Si (C2/m) by HSE06@PBE => calculated bandgap 0.8 eV [experiment: Si (diamond cubic, Fd-3m): band gap 1.1 eV]
Ta₅NbFe₇ (R3m) by PBE => calculated bandgap 0.0 eV
Hf₃SSe₅ (Cm) by HSE06@PBE => calculated bandgap 1.1 eV
Sr₂NF (R3̄m), (112̄0) surface plane, thickness t = 7.6 Å by AM05 => calculated bandgap 0.8 eV
ilmenite NaSbO3 (R-3) by r2SCAN => calculated bandgap 3.6 eV [experiment: band gap 3.6 eV (ilmenite)]
r-BN, sheet, 4 monolayers by PBE => calculated bandgap 4.1 eV [experiment: BN (R3m): optical gap 6.15 eV (film, 1 layer, 4 K, deep-UV reflectance contrast)]
FeW₃ (Fm3̄m), (110) surface plane, thickness t = 6.5 Å by PBEsol => calculated bandgap 0.0 eV
ordered PbSe₀.₅Te₀.₅ (R3̄m), (112̄0) surface plane, thickness t = 9.0 Å by HSE06 => calculated bandgap 1.6 eV [experiment: bulk PbSe0.5Te0.5 (alloy, Fm-3m): band gap 0.3 eV (300 K, optical gap)]
Cd3Ga2SnO8 (Cm) by HSE06@PBE => calculated bandgap 2.1 eV
ordered In₀.₅Ga₀.₅S (R3m), sheet, 3 monolayers by HSE06@PBE => calculated bandgap 1.9 eV
CuPt-ordered GaAs₀.₅Sb₀.₅, (112̄0) surface plane, thickness t = 10.6 Å by WC => calculated bandgap 0.5 eV [experiment: bulk GaAs0.5Sb0.5 (alloy, F-43m): band gap 0.81 eV]
Nb₂CN (P6̄m2), (112̄0) surface plane, thickness t = 7.4 Å by optB88-vdW => calculated bandgap 0.0 eV
SO₃ (R3̄c) by PBE0@PBE => calculated bandgap 3.8 eV
CdCl2 (R-3m), sheet, 4 layers by PBE+D3(BJ) => calculated bandgap 3.6 eV [experiment: bulk CdCl2 (R-3m): band gap 6.4 eV (single crystal, near-normal-incidence reflectance)]
GeSi₂N₄ (P2₁/m), (010) surface plane, thickness t = 4.4 Å by HSE06@PBE => calculated bandgap 1.8 eV
BiSb₅Se₃Te₆ (Cm), sheet, 1 layer thick by rVV10 => calculated bandgap 0.6 eV